## NaCrSi2O6 [C2/c]
r²SCAN+U and HSE06 results
static dielectric constant κ: 7

## WMoS4 [Cmm2]
r²SCAN and r²SCAN+rVV10 results
static dielectric constant κ: 11

## LiTaO2 [P63/mmc, hexagonal]
r2SCAN results
static dielectric constant κ: 14

## Ca3Co2O6 [C2/c, monoclinic]
r²SCAN+U and HSE06 results
static dielectric constant κ: 17

## Zr11VO24 [P1]
r²SCAN+U and HSE06 results
static dielectric constant κ: 20

## IrV3O9 [C2/c]
r²SCAN+U results
static dielectric constant κ: 12

## ordered Ga0.5Al0.5N [P3m1, trigonal]
r2SCAN results
static dielectric constant κ: 9

## Sr3Ni2O5 [Immm, orthorhombic]
r²SCAN+U results
static dielectric constant κ: 13

## Cu2CdSiTe2S2 [Fmm2, orthorhombic]
r2SCAN results
static dielectric constant κ: 12

## tetragonal LaOCl
r2SCAN results
static dielectric constant κ: 15
measured: LaOCl (P4/nmm): static permittivity = 10.8 (nanostructure, along c)

## BaLu6Ge7O24 [P21/m, monoclinic]
r2SCAN results
static dielectric constant κ: 10

## ordered Mg0.5Zn0.5O [P3m1, trigonal]
r2SCAN results
static dielectric constant κ: 7

## SrMgNiF6 [P-31c, trigonal]
r²SCAN+U and HSE06 results
static dielectric constant κ: 6

## BiGeSbO6 [P312]
r2SCAN results
static dielectric constant κ: 25

## Bi2S3 [C2/m]
r²SCAN and r²SCAN+rVV10 results
static dielectric constant κ: 59
measured: Bi2S3 (Pnma): static permittivity = 100 (single crystal)

## BaMg5As4 [P-3m1, trigonal]
r2SCAN results
static dielectric constant κ: 20

## ordered Hg0.5Cd0.5S [R3m, rhombohedral]
r²SCAN and r²SCAN+rVV10 results
static dielectric constant κ: 15

## Li4Al3Ge3O12I [P-43n, cubic]
r2SCAN results
static dielectric constant κ: 5

## SrAu2(SO4)4 [C2/c, monoclinic]
r2SCAN results
static dielectric constant κ: 6

## CaGa2O4 [P21/c]
r2SCAN results
static dielectric constant κ: 10
measured: CaGa2O4 (phase not stated): static permittivity = 10.6 (ceramic, at microwave frequency, sintered at 1275 C)

## CaYMo2O8 [I-4, tetragonal]
r²SCAN+U and HSE06 results
static dielectric constant κ: 15

## BaGa2Se4 [Cccm, orthorhombic]
r²SCAN and r²SCAN+rVV10 results
static dielectric constant κ: 9

## CaGeSiO5 [C2/c]
r2SCAN results
static dielectric constant κ: 11

## ScSbSe3 [P21/m, monoclinic]
r²SCAN and r²SCAN+rVV10 results
static dielectric constant κ: 19

## CrB2O4 [C2/c, monoclinic]
r²SCAN+U and HSE06 results
static dielectric constant κ: 8

## Li3BO3 [P21/c]
r2SCAN results
static dielectric constant κ: 7
measured: static permittivity = 5 (ceramic, microwave frequency)

## CeB2O4Cl [P-1, triclinic]
r²SCAN+U and HSE06 results
static dielectric constant κ: 11

## MnAlSi [Pnma, orthorhombic]
r2SCAN results
static dielectric constant κ: 44

## Ba2AlF7 [C2/c, monoclinic]
r2SCAN results
static dielectric constant κ: 9

## Mn3SnO8 [P63mc, hexagonal]
r²SCAN+U and HSE06 results
static dielectric constant κ: 13

## Y3NbO7 [C2221, orthorhombic]
r2SCAN results
static dielectric constant κ: 27

## ordered Ba0.5Ca0.5As [P-6m2, hexagonal]
r²SCAN and r²SCAN+rVV10 results
static dielectric constant κ: 12